DFT results

## CdSr2RhO5 (cadmium strontium rhodium oxide) (Immm), -2.25% (001) biaxial strain
DFT (r2SCAN) results
lattice constant a: 3.628 Å
lattice constant b: 5.790 Å
lattice constant c: 11.77 Å
density: 6.320 g/cm³
mean distance to the nearest neighbour: 2.148 Å
shortest distance from Cd to its first shell of neighbours: 2.719 Å

## ZrTi3B2 (Cm)
DFT (r2SCAN) results
lattice constant a: 11.64 Å
lattice constant b: 3.105 Å
lattice constant c: 4.755 Å
density: 5.064 g/cm³
mean distance to the nearest neighbour: 2.203 Å

## tetragonal cesium tin tribromide
hybrid DFT (HSE06) results
lattice constant a: 8.208 Å
lattice constant c: 5.901 Å
density: 4.104 g/cm³
mean distance to the nearest neighbour: 3.118 Å
shortest distance from Cs to its first shell of neighbours: 3.800 Å
longest distance from Cs to its first shell of neighbours: 4.104 Å
lab value: a = 8.179, c = 5.819 Å (270 K, synchrotron X-ray powder diffraction)

## L12 titanium trialuminide (Pm-3m)
DFT (r2SCAN) results
lattice constant a: 3.954 Å
density: 3.461 g/cm³
mean distance to the nearest neighbour: 2.796 Å
shortest distance from Al to its first shell of neighbours: 2.796 Å
longest distance from Al to its first shell of neighbours: 2.796 Å
lab value: a = 3.972 Å (metastable L1_2, AuCu3 type, made by splat cooling); TiAl3 (I4/mmm): density 3.36 g/cm³

## BaIrGeO6 (P312), -1% (0001) biaxial strain
DFT (r2SCAN) results
lattice constant a: 5.076 Å
lattice constant c: 5.851 Å
density: 6.335 g/cm³
mean distance to the nearest neighbour: 1.989 Å
shortest distance from Ba to its first shell of neighbours: 2.672 Å
longest distance from Ba to its first shell of neighbours: 2.672 Å

## W3ZrS6Te2 (Imm2)
r2SCAN+D3(BJ) results
lattice constant a: 3.338 Å
lattice constant b: 25.92 Å
lattice constant c: 5.807 Å
density: 7.208 g/cm³
mean distance to the nearest neighbour: 2.478 Å
shortest distance from Te to its first shell of neighbours: 2.728 Å

## TiPd2 (I4/mmm), at 5 GPa
DFT (r2SCAN) results
lattice constant a: 3.220 Å
lattice constant c: 8.612 Å
density: 9.695 g/cm³
mean distance to the nearest neighbour: 2.651 Å
shortest distance from Ti to its first shell of neighbours: 2.651 Å
longest distance from Ti to its first shell of neighbours: 3.220 Å
lab value: TiPd2 (MoSi2 type, I4/mmm) at ambient pressure: a = 3.24, c = 8.48 Å

## Hf2ZrCo (Cmc21), -2.4% uniaxial strain along [100]
DFT (r2SCAN) results
lattice constant a: 3.120 Å
lattice constant b: 10.78 Å
lattice constant c: 9.104 Å
density: 11.00 g/cm³
mean distance to the nearest neighbour: 2.560 Å
shortest distance from Zr to its first shell of neighbours: 2.559 Å

## In6P3AsSb2 (P3m1), uniaxial strain ∥ [0001]: +1%
DFT (r2SCAN) results
lattice constant a: 4.340 Å
lattice constant c: 21.62 Å
density: 5.179 g/cm³
mean distance to the nearest neighbour: 2.622 Å
shortest distance from P to its first shell of neighbours: 2.560 Å
longest distance from P to its first shell of neighbours: 2.628 Å

## Y3GaO6 (yttrium gallium oxide) (Cmc2_1), uniaxial strain ∥ [100]: +2.4%
hybrid DFT (HSE06) results
lattice constant a: 9.042 Å
lattice constant b: 11.02 Å
lattice constant c: 5.364 Å
density: 5.372 g/cm³
mean distance to the nearest neighbour: 2.031 Å
shortest distance from Y to its first shell of neighbours: 2.195 Å
lab value: Y3GaO6 (Cmc21): a = 8.843, b = 11.098, c = 5.398 Å (powder, 295 K, X-ray diffraction, on the paper's own axes)

## B7N5P2 (I-4m2)
DFT (r2SCAN) results
lattice constant a: 2.749 Å
lattice constant c: 27.37 Å
density: 3.333 g/cm³
mean distance to the nearest neighbour: 1.659 Å

## Sc4Bi3Se (scandium bismuth selenide) (Cmmm), under 3 GPa
DFT (r2SCAN) results
lattice constant a: 8.234 Å
lattice constant b: 11.61 Å
lattice constant c: 4.099 Å
density: 7.505 g/cm³
mean distance to the nearest neighbour: 2.867 Å
shortest distance from Sc to its first shell of neighbours: 2.826 Å

## ordered YGa0.5Al0.5N2 (C2/m), uniaxial strain ∥ [010]: +1%
hybrid DFT (HSE06) results
lattice constant a: 10.42 Å
lattice constant b: 3.268 Å
lattice constant c: 5.557 Å
density: 5.912 g/cm³
mean distance to the nearest neighbour: 2.183 Å
shortest distance from N to its first shell of neighbours: 2.106 Å

## WSe3O12 (C2), uniaxial strain ∥ [001]: -2%
hybrid DFT (HSE06) results
lattice constant a: 9.575 Å
lattice constant b: 7.951 Å
lattice constant c: 4.479 Å
density: 6.744 g/cm³
mean distance to the nearest neighbour: 1.777 Å
shortest distance from O to its first shell of neighbours: 1.726 Å

## Ba-Ir-Cu-Al compound Ba2IrCuAl4 (Amm2)
DFT (r2SCAN) results
lattice constant a: 7.300 Å
lattice constant b: 4.234 Å
lattice constant c: 12.35 Å
density: 5.554 g/cm³
mean distance to the nearest neighbour: 2.704 Å

## Ti4N3SO (Cm), +0.8% (001) biaxial strain
DFT (r2SCAN) results
lattice constant a: 10.15 Å
lattice constant b: 3.024 Å
lattice constant c: 7.891 Å
density: 4.338 g/cm³
mean distance to the nearest neighbour: 2.062 Å
shortest distance from N to its first shell of neighbours: 1.996 Å

## Tl2VSCl5 (I4mm)
hybrid DFT (HSE06) results
lattice constant a: 6.886 Å
lattice constant c: 10.13 Å
density: 4.624 g/cm³
mean distance to the nearest neighbour: 2.522 Å
shortest distance from Cl to its first shell of neighbours: 2.295 Å
longest distance from Cl to its first shell of neighbours: 2.556 Å

## ordered As2Te1.5S1.5 (Cm), -1.2% (001) biaxial strain
HSE06+D3 results
lattice constant a: 13.71 Å
lattice constant b: 3.725 Å
lattice constant c: 9.808 Å
density: 5.180 g/cm³
mean distance to the nearest neighbour: 2.438 Å
shortest distance from Te to its first shell of neighbours: 2.656 Å

## WIrO4 (tungsten iridium oxide) (Cmmm)
DFT (r2SCAN) results
lattice constant a: 6.552 Å
lattice constant b: 6.705 Å
lattice constant c: 3.043 Å
density: 10.93 g/cm³
mean distance to the nearest neighbour: 1.972 Å
shortest distance from W to its first shell of neighbours: 1.923 Å

## TiW2Al6 (C222)
DFT (r2SCAN) results
lattice constant a: 4.885 Å
lattice constant b: 8.437 Å
lattice constant c: 6.804 Å
density: 6.839 g/cm³
mean distance to the nearest neighbour: 2.624 Å
shortest distance from Ti to its first shell of neighbours: 2.716 Å

## CrNi6Sn (P4/mmm), +2% uniaxial strain along [001]
DFT-PBEsol results
lattice constant a: 3.566 Å
lattice constant c: 7.298 Å
density: 9.356 g/cm³
mean distance to the nearest neighbour: 2.476 Å
shortest distance from Ni to its first shell of neighbours: 2.461 Å
longest distance from Ni to its first shell of neighbours: 2.645 Å

## Ba-Mg-Ga-Sn compound Ba2Mg4GaSn3 (P-4m2), uniaxial strain ∥ [001]: +1.5%
DFT (r2SCAN) results
lattice constant a: 4.804 Å
lattice constant c: 12.38 Å
density: 4.638 g/cm³
mean distance to the nearest neighbour: 3.054 Å
shortest distance from Ga to its first shell of neighbours: 2.888 Å
longest distance from Ga to its first shell of neighbours: 2.888 Å

## ordered In0.6Ga0.4P (C2)
DFT (r2SCAN) results
lattice constant a: 12.74 Å
lattice constant b: 5.724 Å
lattice constant c: 9.015 Å
density: 4.539 g/cm³
mean distance to the nearest neighbour: 2.422 Å
β of the conventional cell: 134.7 °

## V4W4Sn (Imm2)
DFT (r2SCAN) results
lattice constant a: 3.145 Å
lattice constant b: 9.334 Å
lattice constant c: 9.393 Å
density: 12.74 g/cm³
mean distance to the nearest neighbour: 2.611 Å
shortest distance from Sn to its first shell of neighbours: 2.761 Å